Q: What does GGA-PBEsol give for a Te dopant on a S site (site 1 of 2) in Sc2S3 (scandium sulfide) (space group C2/c, No. 15) (1 out of 30)?
A: The calculated widest gap near the Fermi level is 0.538 eV and the calculated gap between filled and empty levels is 0.538 eV.
In the lab, undoped Sc2S3 (Fddd) shows a band gap of 2.78 eV.

Task: estimate the PBEsol0 result for a neutral C vacancy (site 4 of 4) in M-carbon (C) (space group C2/m) (32-atom cell) (remark: doubtful).
Answer: calculated widest gap near the Fermi level 2.205 eV
In the lab, undoped C (diamond, Fd-3m) shows a band gap of 5.33 eV (indirect).

Q: What does r2SCAN+D3(BJ)-ATM give for a neutral Sc-site vacancy (site 2 of 3) in Sc2InN3 (scandium indium nitride) (space group P4/mmm, No. 123) (cell size N_atoms = 48)?
A: The calculated widest gap near the Fermi level is 0.936 eV and the calculated gap between filled and empty levels is 0.000 eV.

Q: What does r2SCAN+rVV10 give for Mo substituting for V in KVCl6 (space group F-43m) (1 in 4)?
A: The calculated widest gap near the Fermi level is 0.633 eV and the calculated gap between filled and empty levels is 0.000 eV.

Q: What does r²SCAN give for In substituting for Zr in Ruddlesden-Popper Ba2ZrO4 (space group I4/mmm) (1 in 5)?
A: The calculated widest gap near the Fermi level is 3.957 eV and the calculated gap between filled and empty levels is 0.000 eV.

Q: What does HSE give for Li2TiTeO6 (space group R3, No. 146)?
A: The calculated widest gap near the Fermi level is 4.066 eV and the calculated gap between filled and empty levels is 4.066 eV.
Experimentally, Li2TiTeO6 (Pnn2) has a band gap of 3.67 eV.

Task: estimate the HSE result for a neutral Pb-site vacancy in BaPbHf2O6 (barium lead hafnium oxide) (space group Amm2, No. 38) (cell size N_atoms = 40).
Answer: calculated widest gap near the Fermi level 5.320 eV and calculated gap between filled and empty levels 0.000 eV

Q: What does GGA-PBEsol give for Cl substituting for F in BaMgBiF (space group P4/nmm) (1 in 8)?
A: The calculated widest gap near the Fermi level is 0.968 eV and the calculated gap between filled and empty levels is 0.968 eV.
As measured, undoped BaMgBiF (LaOAgS-type (1111) tetragonal, P4/nmm) has a band gap of 0.9 eV (powder, diffuse reflectance).

Q: What does HSE give for Te substituting for Cd in rock-salt CdS (space group Fm-3m) (1 in 16)?
A: The calculated widest gap near the Fermi level is 1.057 eV and the calculated gap between filled and empty levels is 0.000 eV.
Experimentally, undoped CdS (wurtzite, P63mc) has a band gap of 2.5 eV.

Q: What does r2SCAN+D3(BJ) give for nordenskiöldine (CaB2SnO6)?
A: The calculated widest gap near the Fermi level is 4.726 eV and the calculated gap between filled and empty levels is 4.726 eV.

Q: What does LDA give for a neutral O-site vacancy (site 8 of 8) in Sc3Cd2InO8 (scandium cadmium indium oxide) (space group Cm, No. 8) (cell size N_atoms = 28)?
A: The calculated widest gap near the Fermi level is 1.739 eV and the calculated gap between filled and empty levels is 1.739 eV.

Task: estimate the HSE result for a Fe dopant on a vanadium site in zircon LuVO4 (1 out of 6).
Answer: calculated widest gap near the Fermi level 2.396 eV, calculated gap between filled and empty levels 2.396 eV, net spin moment of the cell 3 μB and largest spin moment on one atom 2.321 μB
In the lab, undoped LuVO4 (I41/amd) shows a band gap of 3.76 eV (optical absorption).

Q: What does HISS give for Ag3AsS4 (space group Pmn2_1, No. 31) (remark: doubtful)?
A: The calculated widest gap near the Fermi level is 2.070 eV.

Q: What does DD-r2SCANH give for Cd3ZnSe2Te2 (space group R3m, No. 160)?
A: The calculated widest gap near the Fermi level is 1.392 eV and the calculated gap between filled and empty levels is 1.392 eV.

Q: What does HSE give for a neutral O vacancy (site 3 of 6) in ScZn3GaO6 (space group R3m) (33-atom cell)?
A: The calculated widest gap near the Fermi level is 1.761 eV and the calculated gap between filled and empty levels is 1.761 eV.

Task: estimate the r2SCAN0 result for Ga substituting for Si in Sr3Fe3Si2NbO14 (space group P321) (1 in 6) (remark: not the ground state; doubtful: the k-mesh, or the interpolation on it, may be too coarse).
Answer: calculated widest gap near the Fermi level 3.320 eV